Computed values

## Ni3Sn-type Ni3In
HSE results
remark: doubtful
volume per atom: 13 Å^3/atom

## PtCu15 (space group P-6m2)
HSE results
volume per atom: 12 Å^3/atom

## Ti2Mo5Co (space group Pmmm)
HSE results
volume per atom: 15 Å^3/atom

## hexagonal potassium bismuthide (space group P63/mmc), at 1 GPa
GGA-PBEsol results
volume per atom: 41 Å^3/atom
experimental value: K3Bi (P63/mmc) at ambient pressure: volume 45.17 Å³/atom (diffraction)

## Si3Ge2Sn (space group I-4m2)
r²SCAN results
volume per atom: 23 Å^3/atom

## VPd3 (space group Pm-3m), uniaxial strain ε = +4.5% along [001]
GGA-PBEsol results
volume per atom: 14 Å^3/atom
experimental value: unstrained VPd3 (I4/mmm): volume 14.34 Å³/atom (diffraction)

## NbCr2MnO8 (space group Cm)
r²SCAN results
volume per atom: 12 Å^3/atom

## LaFCl2 (space group R3m), uniaxial strain ε = +0.5% along [1-100]
HSE06+D3 results
volume per atom: 25 Å^3/atom